Computed values

When trigonal Cd2SrSb2 (P-3m1) is calculated with AM05, the density of states within about 0.2 eV of the Fermi level is 0.025 states/eV per atom. When tetragonal Ti2LaKO6 (I-42m) is calculated with HSE06, the calculated band gap is 3.4 eV. We ran PET-MAD-S 1.6 (machine-learned potential) on monoclinic MoTi3Si3Ge (Pm) (+1% (001) biaxial strain) and found that its volume is 15 Å³ per atom. We ran PET-OMAD-S (machine-learned potential) on rhombohedral Al5B2P7 (R3m) and found that its bulk modulus is 95 GPa. When monoclinic ordered In0.4Al0.6Sb0.2As0.8 (Cm) is calculated with MACE-MPA-0 (machine-learned potential), the shear modulus (Hill average) is 25.12 GPa, the Young's modulus (Hill average) is 65.96 GPa, the Poisson's ratio (Hill average) is 0.313, the Vickers hardness (empirical estimate) is 3.793 GPa, the longitudinal speed of sound in a polycrystal is 4.496 km/s and the transverse speed of sound in a polycrystal is 2.346 km/s. We ran HSE06@PBE on tetragonal BaC2 (I4/mmm) (lattice fixed to that of SrC2) and found that its calculated smallest direct gap is 2.370 eV. When monoclinic ordered Cd0.5Hg0.5Se (C2) is calculated with PBEsol, the calculated band gap is 0.3 eV. When monoclinic GeSi2O6 (C2) (uniaxially strained by -3% along [100], zero transverse strain) is calculated with PBE, the calculated band gap is 4.5 eV. We ran PET-MAD-S 1.6 (machine-learned potential) on orthorhombic Ga2InSb3 (Imm2) and found that its shear modulus (Hill average) is 25.80 GPa, its Young's modulus (Hill average) is 65.04 GPa, its Poisson's ratio (Hill average) is 0.260, its Vickers hardness (empirical estimate) is 3.896 GPa, its longitudinal speed of sound in a polycrystal is 3.785 km/s and its transverse speed of sound in a polycrystal is 2.154 km/s. When stishovite (SiO2) (8 GPa) is calculated with r2SCAN, the electron effective mass is 0.45 electron masses. In the lab, SiO2 (amorphous) shows an electron mass of 0.5 m_e (film, tunnelling effective mass, thermally grown thin oxide, Fowler-Nordheim tunnelling). We ran PBEsol on orthorhombic ordered MnP0.5As0.5 (Pmn2_1) (-1.5% (001) biaxial strain) and found that its longest distance from As to its first shell of neighbours is 2.692 Å and its strain normal to the (001) plane is 1.175 %. We ran PBEsol on tetragonal MoWNb (I4mm) and found that its resistivity times mean free path, ρλ (in the basal plane) is 8.220 10⁻¹⁶ Ω m² and its resistivity times mean free path, ρλ (along c) is 9.944 10⁻¹⁶ Ω m². When CuAu-type BiLi is calculated with PET-OMAD-S (machine-learned potential), the elastic constant C44 is 9.68 GPa, the Poisson's ratio (Hill average) is 0.325, the longitudinal speed of sound in a polycrystal is 2.731 km/s, the transverse speed of sound in a polycrystal is 1.392 km/s and the elastic Debye temperature is 163.1 K. In the lab, BiLi (P4/mmm) shows a Debye temperature of 133 K (calorimetric, T^3 term of low-temperature heat capacity in 1 kOe). We ran r2SCAN on monoclinic PtCrTe4 (P2/m) (8 GPa) and found that its density of states within about 0.2 eV of the Fermi level is 0.297 states/eV per atom, its spin polarisation near the Fermi level is 2.33 % and its largest spin moment on one atom is 2.972 μB. When tetragonal NiW (P4/mmm) is calculated with PBEsol, the lowest optical phonon at the zone centre (negative if imaginary) is 174.7 cm⁻¹. We ran PET-OMat-S (machine-learned potential) on trigonal ordered Mg0.5Cd0.5Se (P3m1) (+1.5% biaxial strain parallel to (11-20), zero out-of-plane strain) and found that its energy relative to the unstrained cell is 3.899 meV/atom and its mean in-plane stress, positive in tension is 1.431 GPa. We ran optB88-vdW on monoclinic Hg (C2/m) and found that its volume is 30 Å³ per atom. Experimentally, Hg (P21/c) has a volume of 45.13 Å³/atom (diffraction). When Hf3ZrO8 (P-4m2) (-0.75% biaxial strain in the (100) plane) is calculated with PBEsol, the lattice constant c is 10.21 Å, the density is 9.699 g/cm³, the mean distance to the nearest neighbour is 2.062 Å, the shortest distance from Zr to its first shell of neighbours is 2.066 Å, the longest distance from Zr to its first shell of neighbours is 2.078 Å and the strain normal to the (100) plane is 0.599 %. When TiMoC (P3m1) (+0.5% uniaxial strain along [0001]) is calculated with PBEsol, the lattice constant a is 2.984 Å, the lattice constant c is 4.801 Å, the density is 6.988 g/cm³, the mean distance to the nearest neighbour is 2.102 Å, the shortest distance from Ti to its first shell of neighbours is 2.098 Å and the longest distance from Ti to its first shell of neighbours is 2.098 Å. When orthorhombic HfAlLuO5 (Amm2) (2 GPa) is calculated with r2SCAN, the calculated smallest direct gap is 4.110 eV. We ran PET-OMat-S (machine-learned potential) on trigonal ordered In1.5Ga1.5N2Sb (P3m1) and found that its volume is 19 Å³ per atom. We ran SevenNet-0+D3(BJ) (machine-learned potential) on SbInSe2Te (R3m) and found that its lowest optical phonon at the zone centre (negative if imaginary) is 39.19 cm⁻¹. We ran PBE+D3(BJ) on alpha-NaS (+2% (0001) biaxial strain) and found that its calculated smallest direct gap is 1.755 eV. We ran r2SCAN on monoclinic SnHfO4 (P2_1/c) (remark: doubtful: it includes the strain energy of another functional's geometry) and found that its energy relative to the P-4m2 structure is -70.70 meV/atom.